Co4Ge2P7S3 [P1, triclinic]; DFT-r2SCAN; maximum local magnetic moment: 0.20 μ_B; magnetization: 0.00 T; energy of the lowest non-ferromagnetic order relative to the ferromagnetic state: -3 meV per magnetic atom
Ca2CrOsO6 [R-3]; DFT-r2SCAN; volume per atom: 11.2 Å^3/atom
TlCl [P63/mmc]; r2SCAN+rVV10; volume per atom: 31.9 Å^3/atom [lab value: TlCl (Pm-3m): volume = 29.68 Å³/atom (diffraction)]
Ni3ZnAl2 [P-3m1]; DFT-r2SCAN; crystallographic density D_x: 7.00 g cm⁻³; energy relative to the most stable decomposition products: 4 meV per atom; cohesion energy: 4.30 eV atom⁻¹; N(E_F): 0.47 per eV per atom
Cs2AgH3 [P21/c]; DFT-r2SCAN; crystallographic density D_x: 3.88 g cm⁻³; energy relative to the most stable decomposition products: -13 meV per atom
Mg2ZnN2 [P-4m2, tetragonal]; DFT-r2SCAN; net magnetization: 0.00 μB/atom
HgF4 [Cmce, orthorhombic]; DFT-r2SCAN; computed minimum direct band gap: 1.92 eV
RaThBr6 [Cmme, orthorhombic]; r2SCAN+rVV10; crystallographic density D_x: 5.75 g cm⁻³; energy relative to the most stable decomposition products: 56 meV per atom; cohesion energy: 4.24 eV atom⁻¹